With hybrid DFT (HSE06), we obtain for Ti2WCo3AlGe2 (space group Pm) a calculated VBM–CBM gap of 0.0 eV.
With DFT-PBEsol, we obtain for cubic neptunium monophosphide (NpP) (space group No. 221) a bulk modulus of 119 GPa.
With DFT (r2SCAN), we obtain for orthorhombic Al1 In1 Mg1 Sc1 (space group No. 47) a calculated VBM–CBM gap of 0.0 eV.
Calculations on orthorhombic lanthanum tantalate (LaTaO4) (space group No. 36) with MACE-MPA-0 (machine-learned potential) yield a formation enthalpy of -3.4 eV atom⁻¹.
Calculations on monoclinic Al1 Cl6 Y1 (space group No. 5) (+2% isotropic strain within the (001) plane) with rev-vdW-DF2 yield a cell volume per atom of 26 Å3/atom.
Calculations on tetragonal Al2 Fe1 Rh3 (space group No. 123) (-0.8% isotropic strain within the (001) plane) with PBEsol+DMFT yield a long-time d-shell moment in the paramagnet (maximum over sites) of 2.918 μB and a maximum instantaneous local moment of a d shell of 3.053 μB.
With mBEEF, we obtain for trigonal O1 Zr2 (space group No. 164) an average DOS within approximately ±0.2 eV of the Fermi level of 0.266 states/eV per atom and a mean Fermi velocity ⟨vF⟩ of 6.190 10⁵ m/s.
With PET-OMat-S (machine-learned potential), we obtain for delafossite LaCuO2 (-0.8% isotropic strain within the (10-10) plane) a cell volume per atom of 18 Å3/atom. Experimentally, unstrained LaCuO2 (R-3m) has a volume of 18.10 Å³/atom (diffraction).
With r²SCAN+rVV10, we obtain for trigonal Se3 Si2 (space group No. 162) a reflectance at 589 nm of 32.93 %, an index of refraction n for 589 nm light of 3.605, a k at 589 nm of 0.542, an index of refraction n for 193 nm light of 1.909 and a k at 193 nm of 2.490.
Calculations on trigonal Cr1 F6 Rh1 (space group No. 163) with MACE-MPA-0 (machine-learned potential) (remark: without LO-TO splitting) yield a highest optical phonon frequency at Γ of 558 cm^-1.
With DFT (r2SCAN), we obtain for orthorhombic mercury tetraborate (HgB4O7) (space group No. 63) a calculated minimum direct band gap of 3.792 eV.
Calculations on orthorhombic C2H10N2Te5 (space group No. 18) with r²SCAN+D3(BJ) yield a theoretical density of 4.094 g cm⁻³, a mean nearest-neighbour distance of 1.396 Å, a length of lattice vector a of 12.28 Å, a unit-cell parameter b of 12.50 Å, a lattice constant c of 3.699 Å and a mean radius of the first coordination shell around the tellurium site of 1.964 Å.
With DFT-PBEsol, we obtain for FeIr6Cu (space group P4/mmm) (remark: without LO-TO splitting) a highest optical phonon frequency at Γ of 225 cm^-1.
With OFR2, we obtain for monoclinic As1 Pb1 Sc4 Te2 (space group No. 10) a formation enthalpy of -1.1 eV atom⁻¹.
With PET-OMat-S (machine-learned potential), we obtain for tetragonal Ag1 Cu3 Pt2 (space group No. 123) a cell volume per atom of 14 Å3/atom.
With DFT (r2SCAN), we obtain for BaMo2O4 (space group I41/amd) a calculated VBM–CBM gap of 1.3 eV.
Calculations on monoclinic Na2 Ni1 O3 (space group No. 12) with DFT-PBEsol yield a formation enthalpy of -1.2 eV atom⁻¹.
With DFT (r2SCAN), we obtain for trigonal Co7 Cu1 Nb1 Ta3 (space group No. 156) (applied [1-100]–[0001] shear of +4.5%) an average DOS within approximately ±0.4 eV of the Fermi level of 1.076 states/eV per atom, a spin polarisation near the Fermi level of -2.65 % and a highest spin magnetic moment among all atomic sites of 1.463 μB.
With r²SCAN+D3(BJ), we obtain for BiSb7O12 (space group P1) (remark: doubtful: it relaxed to a cell whose proportions differ from the given one's by over 8%) a formation enthalpy of -1.4 eV atom⁻¹.
With rev-vdW-DF2, we obtain for rhombohedral S1 Te1 Ti1 (space group No. 166) a length of lattice vector a of 3.561 Å, a lattice constant c of 38.12 Å, a theoretical density of 4.938 g cm⁻³ and a mean nearest-neighbour distance of 2.532 Å.
Calculations on monoclinic As2 Bi1 Lu6 Sb3 (space group No. 12) with DFT-PBEsol yield a formation enthalpy of -1.1 eV atom⁻¹.
Calculations on tetragonal Al1 Ni4 Si3 Y2 (space group No. 115) with DFT (r2SCAN) yield a formation enthalpy of -0.8 eV atom⁻¹.
With B3PW91, we obtain for Mg4HgSe5 (space group R-3m) a calculated VBM–CBM gap of 1.4 eV.
Calculations on weberite-type La3NbO7 (space group No. 62) with DFT (LDA) (remark: doubtful: it includes the strain energy of another functional's geometry) yield a formation enthalpy of -3.6 eV atom⁻¹.